Sr₂BaTe₃ (P3̄m1) was studied in r²SCAN-L, where its atomic volume equals 39 Å3/atom.
half-Heusler FeTaSb (biaxial ε∥ = +0.8%, (111) plane) was studied in r2SCAN meta-GGA (remark: without LO-TO splitting), where its top zone-centre optical mode equals 275 cm⁻¹.
Within SCAN+rVV10, Ga5P3Se3 (Pmm2) is found to have an effective mass of electrons of 0.21 m₀.
WSe₂ (P6₃mc) was studied in rVV10, where its E − E_2H equals 4.56 meV atom⁻¹.
Ga₃In₃As₄P₂ (P3m1) was studied in DFT (PBEsol), where its atomic volume equals 24 Å3/atom.
YBr₂Cl (P1) (fixed ScBr₂Cl cell) was studied in rVV10, where its theoretical Eg equals 3.2 eV.
CdCa₂Te₂S (Immm) was studied in WC, where its lowest optical phonon frequency at Γ (imaginary shown as negative) equals -78.57 cm⁻¹.
Within HSE06 hybrid DFT, CuWTaTi (F4̄3m) (remark: without LO-TO splitting) is found to have a top zone-centre optical mode of 239 cm⁻¹.
Within TASK, Be₄ZnS₂Se₃ (Imm2) (remark: doubtful) is found to have a hole effective mass mh* harmonically averaged over directions of 0.537 m₀.
ordered Zr₀.₅Ti₀.₅NbN₂ (Pmm2) was studied in MACE-MPA-0 (machine-learned potential), where its lowest optical phonon frequency at Γ (imaginary shown as negative) equals 146.1 cm⁻¹.
Within HSE06 hybrid DFT, ZnCd₂SeSTe (C2) is found to have an average distance from S to its 4 nearest neighbors of 2.525 Å and an average distance from Se to its 4 nearest neighbors of 2.632 Å.
AuAsO₂ (P2₁/m) (biaxial ε∥ = +1.6%, (001) plane) was studied in HSE06 hybrid DFT, where its theoretical Eg equals 2.3 eV.
Within HSE06 hybrid DFT, Mo₂W₅Nb (I4/mmm) is found to have an incompressibility of 305 GPa.
Within PET-OMAD-S (machine-learned potential), ZnLiP (P6₃mc) is found to have an atomic volume of 15 Å3/atom. Experimentally, ZnLiP (F-43m) has a volume of 16.08 Å³/atom (diffraction).
Within HSE06 hybrid DFT, Ca8N2P2TeSe (Amm2) is found to have an atomic volume of 23 Å3/atom.
Within r2SCAN meta-GGA, ordered In₀.₅Al₀.₂₅Ga₀.₂₅Se (P1) (biaxial ε∥ = -0.8%, (001) plane) is found to have an average high-frequency dielectric constant of 8.618 and a long-wavelength refractive index n∞ averaged over polarisation directions of 2.936.
27R-SiC (R3m) (+1% uniaxial strain along [0001]) was studied in r2SCAN meta-GGA, where its static dielectric constant ε0 equals 10. In experiments on unstrained SiC (3C and 6H), the static permittivity is 9.7.
MoPt2Ni (P4/mmm) was studied in HSE12s (remark: doubtful: differences from other cells or methods may come from unequal k-meshes, smearings or other settings), where its lowest optical phonon frequency at Γ (imaginary shown as negative) equals 95.69 cm⁻¹.
ordered MgSe₀.₅Te₀.₅ (R3m) was studied in DFT (PBEsol), where its lowest optical phonon frequency at Γ (imaginary shown as negative) equals 44.08 cm⁻¹, its average κL at 300 K equals 9.012 W/m-K, its κL perpendicular to c at 300 K equals 9.764 W/m-K, its κL,c(300 K) equals 7.507 W/m-K and its average lattice thermal conductivity of the isotopically pure crystal at 300 K equals 9.380 W/m-K.
Lu₄SnC₂Bi (P6̄m2) was studied in HSE06 hybrid DFT, where its incompressibility equals 90 GPa.
α-cristobalite GeO₂ (biaxial ε∥ = +3%, (110) plane) was studied in r²SCAN+D3(BJ)-ATM, where its lowest optical phonon frequency at Γ (imaginary shown as negative) equals 72.57 cm⁻¹, its average high-frequency dielectric constant equals 2.763 and its long-wavelength refractive index n∞ averaged over polarisation directions equals 1.662. In the lab, unstrained GeO2 (P42/mnm) shows an electronic permittivity of 4.4 (along c). In the lab, unstrained GeO2 (amorphous) shows a refractive index of 1.607 (at 589 nm).
Within DFT-LDA, VNbCN (I41md) (remark: doubtful: it includes the strain energy of another functional's geometry) is found to have a formation enthalpy of -0.9 eV per atom.
Al₃Ti₆C₂N (Cm) (biaxial ε∥ = +1.2%, (010) plane) was studied in r2SCAN meta-GGA, where its atomic volume equals 14 Å3/atom.
MoZnSrBaO₆ (F4̄3m) was studied in DFT (PBEsol), where its lowest optical phonon frequency at Γ (imaginary shown as negative) equals -93.73 cm⁻¹, its average high-frequency dielectric constant equals 5.335, its long-wavelength refractive index n∞ averaged over polarisation directions equals 2.310 and its optical birefringence (extraordinary minus ordinary) equals 0.000.
Within BLYP, HfLaMg₆ (P4/mmm) is found to have a near-Fermi-level density of states (DOS, window half-width ≈ 0.2 eV) of 0.545 states/eV per atom.
Within DFT-LDA, Os₂TbSi₂ (I4/mmm) is found to have a net spin moment of 0.0 μ_B/atom.
Heusler SnFe₂Ti ([001], [110] shear strain component = +5.4%) was studied in vdW-DF3-opt2, where its theoretical Eg equals 0.0 eV.
Within r2SCAN meta-GGA, PbCdLa₂O₄Br₂ (Amm2) is found to have a static dielectric constant ε0 of 16.
ordered CaGa₁.₅Al₀.₅ (Cm) was studied in DFT-LDA, where its formation enthalpy equals -0.5 eV per atom.
Zn₂CuNiPd₂Ti₂ (P4̄m2) was studied in HSE06 hybrid DFT, where its near-Fermi-level density of states (DOS, window half-width ≈ 0.2 eV) equals 0.582 states/eV per atom.
Within rVV10, Pt₄HfS₁₀ (C2/m) (fixed HfSn₄S₁₀ cell) is found to have a lowest optical phonon frequency at Γ (imaginary shown as negative) of 10.13 cm⁻¹.
Within PET-OMAD-S (machine-learned potential), Ga₅In₂As₇ (R3m) (remark: without LO-TO splitting) is found to have a top zone-centre optical mode of 261 cm⁻¹.